DFT results

* PdPt [P4/nmm], superlattice with 2/2 periodicity: GGA-PBEsol (remark: doubtful) density of states within about 0.4 eV of the Fermi level 1.543 states/eV per atom
* Al3Au [I4/mmm]: rSCAN (remark: doubtful: it includes the strain energy of another functional's geometry) formation energy -0.10 eV per atom
* TaTiRu2Rh2Co2 [Pmmm], superlattice with 1/1 periodicity: GGA-PBEsol density of states within about 0.4 eV of the Fermi level 1.046 states/eV per atom
* LaYBr6 [P-6]: DFT-LDA calculated band gap 3.03 eV
* Au2Ni2Pd2InGe [P3m1], 1 + 1 superlattice: GGA-PBEsol formation energy 0.06 eV per atom
* CdCl2 (cadmium chloride), free-standing 2D crystal: r²SCAN ionization energy 8.35 eV
* SnSiCS, sheet, two layers, turned 180°, Sn over S: DFT-LDA (remark: doubtful) ionization energy 3.63 eV
* Ni2MnFe [P-6m2], 1 + 1 superlattice: PW91 density of states within about 0.4 eV of the Fermi level 1.395 states/eV per atom, spin polarisation near the Fermi level -11.90 %, largest spin moment on one atom 2.417 μB
* Zr2TaTiSi4 [Pm], superlattice with 2/2 periodicity: GGA-PBEsol formation energy -0.84 eV per atom
* cubic LaAlO3 [Pm-3m]: GGA-PBEsol formation energy -3.45 eV per atom; vs experiment: La2Al2O6 (R-3c): formation enthalpy = -3588 kJ/mol (298 K)
* Pb2Sn2TeSSe2 [P4/mmm], 3 + 3 superlattice: GGA-PBEsol calculated band gap 0.00 eV
* HfNbO4 [P21]: MACE-MPA-0 (machine-learned potential) volume 11.5 Å³ per atom
* InTe (indium monotelluride), free-standing 2D crystal, bilayer, one layer rotated by 180°, Te directly above Te: DFT-LDA ionization energy 5.34 eV
* infinite-layer CaFeO2 [P4/mmm]: GGA-PBEsol density of states within about 0.4 eV of the Fermi level 0.435 states/eV per atom, spin polarisation near the Fermi level -56.69 %, largest spin moment on one atom 2.628 μB
* TaNbS2Te2 [P3m1]: rVV10 (remark: doubtful: the average over energy may be far from the value at the Fermi level itself, and can even change the other way) density of states within about 0.4 eV of the Fermi level 0.743 states/eV per atom
* 2H delafossite copper gallium oxide: LDA+U volume 10.8 Å³ per atom; vs experiment: CuGaO2 (R-3m): volume = 11.32 Å³/atom (diffraction)